Simulation summary

When Ni$_5$GeS$_2$ [No. 139] is calculated with rMGGAC, the density of electronic states g(E) within roughly 0.2 eV on either side of the Fermi level is 0.633 states/eV per atom.
When Ca$_3$MnGa$_3$Ge$_2$ [No. 189] is calculated with PBEsol, the net spin moment is 0.35 Bohr magnetons per atom.
We ran HSE06 on Nb substituting for Mo in MoAl12 [Im-3] (1 in 4) (remark: doubtful) and found that its density of electronic states g(E) within roughly 0.4 eV on either side of the Fermi level is 0.289 states/eV per atom.
When NiZrF$_6$ [No. 148] is calculated with r²SCAN (remark: doubtful: two programs disagree under PBEsol), the calculated E$_{LUMO}$ − E$_{HOMO}$ is 3.341 eV.
We ran MACE-MPA-0 (machine-learned potential) on Rh$_2$In$_2$Sn [No. 127] (remark: without LO-TO splitting) and found that its highest-frequency Γ mode without LO–TO splitting is 186 cm-1.
When SrPdCuGe2 [I-4m2, #119] is calculated with HSE06, the density of electronic states g(E) within roughly 0.2 eV on either side of the Fermi level is 0.384 states/eV per atom.
We ran PBEsol on hcp nickel [No. 194] and found that its V/N is 10.4 Å^3/atom. Experimentally, Ni (Fm-3m) has a volume of 10.94 Å³/atom (diffraction).
When a (100) slab of WP$_2$ (tungsten diphosphide) [No. 12] (11.1-Å-thick slab) is calculated with HSE06, the vacuum work function is 4.80 eV.
When bct elemental silicon [No. 139] is calculated with LDA, the V/N is 20.9 Å^3/atom. Measurements on Si (Fd-3m) find a volume of 20.02 Å³/atom (300 K, diffraction).
When AlIn2B3P3Sb3 [P31m] is calculated with HSE06, the theoretical density is 4.974 g/cm3, the average distance from each atom to its closest neighbor is 2.187 Å, the lattice parameter along the a axis is 6.648 Å, the lattice constant c is 6.518 Å, the In–neighbour distance averaged over the 4 closest atoms is 2.567 Å and the Al–neighbour distance averaged over the 4 closest atoms is 2.419 Å.
We ran HSE06 on the (010) surface of Li2PbO3 [C2/c] (13.9 Å film) and found that its surface formation energy is 1.38 J/m^2.
We ran r2SCAN+rVV10 on Ba$_3$Ag$_8$ [No. 71] and found that its density of electronic states g(E) within roughly 0.4 eV on either side of the Fermi level is 0.361 states/eV per atom.
When an isolated sheet of ZnTe (zinc telluride) [No. 166] (1 monolayer) is calculated with HISS, the calculated bandgap energy is 2.21 eV. Experiment gives bulk ZnTe (cubic, F-43m) a band gap of 2.26 eV (300 K).
We ran vdW-DF on a (110) slab of Pd$_2$B [No. 58] (3.5-Å-thick slab) and found that its density of electronic states g(E) within roughly 0.2 eV on either side of the Fermi level is 0.468 states/eV per atom.
When a neutral Zr vacancy (site 2 of 2) in HfZr2PtTe8 [P3m1] (36-atom cell) is calculated with HSE06+D3(BJ) (remark: doubtful: the cell's symmetry or starting geometry may have kept it from a lower structure), the density of electronic states g(E) within roughly 0.4 eV on either side of the Fermi level is 0.240 states/eV per atom.
We ran GAM on a (11$\bar{2}$0) slab of CdCN$_2$ (cadmium carbodiimide) [No. 166] (12.3-Å-thick slab) and found that its calculated smallest direct gap is 2.167 eV.